DFT-PBEsol gives Y2InGaSe (Cm) a theoretical band gap of 0.00 eV.
PET-OMat-S (machine-learned potential) gives barium calcium beryllium antimonide (BaCaBeSb2) (Cmc21, #36) ((100) in-plane biaxial strain of -0.8%) a volume of 30.0 Å³ per atom.
DFT-r2SCAN gives wurtzite BeS (P63mc, #186) ((11-20) in-plane biaxial strain of +0.75%) a lowest optical phonon at the zone centre (negative if imaginary) of 166.0 cm⁻¹.
PBEsol+SOC gives hcp Co (P63/mmc) a density of states within about 0.4 eV of the Fermi level of 1.005 states/eV per atom, a largest spin moment on one atom of 1.570 μB and a largest orbital moment on one atom, in size of 0.071 μB. When it is measured, the ordered moment is 1.71 μB (powder, for Co).
DFT-HSE06 gives MgHgGe2As4 (I-4, #82) (+2.4% [001] uniaxial strain, lateral dimensions fixed) a theoretical band gap of 0.53 eV.
DFT-HSE06 gives niobium antimonide (Nb3Sb) (Pm-3n, #223) (+2.4% biaxial strain parallel to (110), zero out-of-plane strain) a density of states within about 0.2 eV of the Fermi level of 0.302 states/eV per atom, an energy relative to the unstrained cell of 26.90 meV/atom and a mean in-plane stress, positive in tension of 9.269 GPa.
DFT-HSE06 gives intermetallic WAl (P4/mmm, #123) (remark: without LO-TO splitting) a highest zone-center phonon of 343 cm⁻¹.
WC predicts that Si5C (I-4m2, #119) ((001) in-plane biaxial strain of +0.75%) has a density of states within about 0.2 eV of the Fermi level of 0.049 states/eV per atom.
DFT-r2SCAN predicts that lanthanum niobium oxide (LaNbO4) (I41/a, #88) (under uniaxial strain of -3% in the [001] direction) has a mean transverse strain of 0.705 %.
DFT-HSE06 gives Ba2InO3Cl (P4/nmm) a theoretical band gap of 3.40 eV.
r2SCAN+D3(BJ)-ATM gives Sr4SiGeO8 (F222, #22) a static dielectric constant of 8.3.
DFT (LDA) gives calcium silver antimonide (Ca2AgSb) (Fm-3m, #225) a lowest optical phonon at the zone centre (negative if imaginary) of 80.73 cm⁻¹.